{"formula": "GaCo2Fe", "sg": "P4/mmm", "xc": "PBEsol+DMFT", "largest paramagnetic-state d-shell local moment at long times [Bohr magnetons]": 2.467, "largest equal-time local magnetic moment of any d shell [Bohr magnetons]": 2.697}
{"formula": "PbSn2Se2Te", "sg": "P3m1", "xc": "PET-OMAD-S (machine-learned potential)", "heat of formation [eV/atom]": -0.42}
{"formula": "hcp copper", "sg": "P6_3/mmc", "lab value": "Cu (A1 (fcc), Fm-3m): transverse speed of sound = 2320 m/s; Cu (Fm-3m): shear modulus = 46 GPa (298 K, annealed), Young's modulus = 120 GPa (hard drawn), longitudinal speed of sound = 4.76 km/s (polycrystal, 295 K); Cu (phase not stated): Poisson's ratio = 0.34 (298 K, approximate, includes dilute alloys)", "xc": "GFN1-xTB (tight binding)", "Voigt–Reuss–Hill shear modulus [GPa]": 19.12, "modulus of elasticity (Hill average) [GPa]": 52.77, "structural energy difference ΔE relative to the fcc phase [meV/atom]": 0.59, "polycrystalline Poisson's ratio ν (Hill average)": 0.380, "longitudinal acoustic velocity (polycrystalline average) [km/s]": 3.623, "transverse wave speed c_T in a polycrystalline solid [km/s]": 1.592}
{"formula": "sodium carbonate", "sg": "P6_3/mmc", "case": "-1.5% biaxial strain in the (0001) plane, other dimensions held", "xc": "hybrid DFT (HSE06)", "calculated E_g^dir [eV]": 5.037, "E_strain [meV/atom]": 2.871, "average in-plane normal stress (+ tensile, − compressive) [GPa]": -2.569}
{"formula": "Sn2Zn4Te3Se3", "sg": "C2/m", "xc": "PET-OMat-S (machine-learned potential)", "lowest zone-centre optic mode frequency (negative when imaginary) [cm^-1]": -107.5}
{"formula": "Pb3Sn2CdTe6", "sg": "C2/m", "xc": "hybrid DFT (HSE06)", "calculated E_g^dir [eV]": 0.918}
{"formula": "GaZnNb", "sg": "P6_3/mmc", "xc": "DFT (r2SCAN)", "atomic volume [Å³/atom]": 15.5}
{"formula": "UCoGa", "sg": "P-62m", "lab value": "density = 11.96 g/cm³ (300 K), a = 6.693 Å (295 K)", "xc": "DFT (PBEsol)", "crystallographic density D_x [g/cm^3]": 12.91, "nearest-neighbor distance averaged over all atoms [angstrom]": 2.580, "lattice constant a [angstrom]": 6.427, "c-axis lattice parameter [angstrom]": 3.955, "average Co-site bond length (9 nearest neighbors) [angstrom]": 2.640}
{"formula": "V5Ti", "sg": "P-3m1", "xc": "vdW-DF2", "near-Fermi-level density of states (DOS, window half-width ≈ 0.2 eV) [states/eV per atom]": 1.772}
{"formula": "CuCoRuTi3", "sg": "I4/mmm", "case": "I4/mmm order with 100% unlike pairs", "xc": "MACE-MPA-0 (machine-learned potential)", "heat of formation [eV/atom]": -0.39}
{"formula": "Hg2PbMg2Te5", "sg": "R3m", "xc": "DFT (r2SCAN)", "crystallographic density D_x [g/cm^3]": 5.824, "nearest-neighbor distance averaged over all atoms [angstrom]": 2.848, "lattice constant a [angstrom]": 4.632, "c-axis lattice parameter [angstrom]": 59.62, "average Hg-site bond length (4 nearest neighbors) [angstrom]": 2.850}
{"formula": "CuCo2NbTi", "sg": "Cmmm", "xc": "DFT (PBEsol)", "atomic volume [Å³/atom]": 13.2}
{"formula": "VZrTiTe6", "sg": "Cm", "xc": "r2SCAN+rVV10", "near-Fermi-level density of states (DOS, window half-width ≈ 0.2 eV) [states/eV per atom]": 0.366, "degree of spin polarisation around E_F [%]": 43.06, "maximum local spin moment [Bohr magnetons]": 1.895}
{"formula": "ZnMg4S5", "sg": "R3m", "case": "-1.5% uniaxial strain along [11-20]", "xc": "SevenNet-l3i5 (machine-learned potential)", "atomic volume [Å³/atom]": 22.4}
{"formula": "GaYN2", "sg": "P3m1", "xc": "DFT (PBEsol)", "elastic tensor component C13 [GPa]": 102.5, "elastic tensor component C33 [GPa]": 220.9, "elastic tensor component C44 [GPa]": 23.72, "polycrystalline Poisson's ratio ν (Hill average)": 0.366, "longitudinal acoustic velocity (polycrystalline average) [km/s]": 5.883, "transverse wave speed c_T in a polycrystalline solid [km/s]": 2.701}
{"formula": "NiPtO4", "sg": "P-3m1", "case": "-3% uniaxial strain along [0001]", "xc": "r2SCAN+SOC", "conduction-band effective mass [m0]": 1.22}